DFT results

When silver bismuth telluride [#123] is calculated with r²SCAN+rVV10, the atomic volume is 29 Å3/atom. As measured, AgBiTe2 (P-3m1) has a volume of 29.89 Å³/atom (diffraction).
We ran vdW-DF2 on PbSnMgTe3 [Imm2] (+2% biaxial strain in the (100) plane) and found that its atomic volume is 37 Å3/atom.
We ran r²SCAN on Hg2ZnCd3O6 [#15] and found that its density is 8.556 g/cm3, its avg. NN distance rNN is 2.046 angstrom, its a is 5.876 angstrom, its lattice constant b is 10.38 angstrom, its length of lattice vector c is 11.47 angstrom and its conventional-cell β is 93.93 degrees.
We ran r²SCAN on In4P2BiSb [#6] (Pm ordering, 50% unlike pairs) and found that its density is 5.715 g/cm3, its avg. NN distance rNN is 2.667 angstrom, its a is 7.717 angstrom, its lattice constant b is 8.843 angstrom, its length of lattice vector c is 10.88 angstrom and its conventional-cell β is 90.45 degrees.
When trirutile zinc tantalate (+1% (100) biaxial strain) is calculated with HSE06, the computed band-gap energy is 4.4 eV. Experiment gives unstrained ZnTa2O6 (Pbcn) a band gap of 4.36 eV.
When tin sesquiselenide [#166] (using the Sn2Te3 cell parameters) is calculated with LDA (remark: doubtful), the density of states within about 0.2 eV of the Fermi energy is 0.261 states/eV per atom.
We ran PBE0 on CdAu2SiSe4 [#121] (using the Ag2CdSiSe4 cell parameters) and found that its computed band-gap energy is 1.0 eV.
We ran MACE-MPA-0 (machine-learned potential) on Pt6FeCr [#123] (-1.6% (110) biaxial strain) and found that its ΔE vs. the undeformed cell is 8.378 meV per atom and its mean in-plane stress σ∥ (positive = tensile) is -5.806 GPa.